How well do first-principles methods describe PrAsO4 (I41/a)?

Lattice constant a
- calculated, DFT (PBEsol): 5.121 Å
- expt.: 5.126 Å (X-ray diffraction)

Lattice constant c
- calculated, DFT (PBEsol): 11.46 Å
- expt.: 11.682 Å (X-ray diffraction)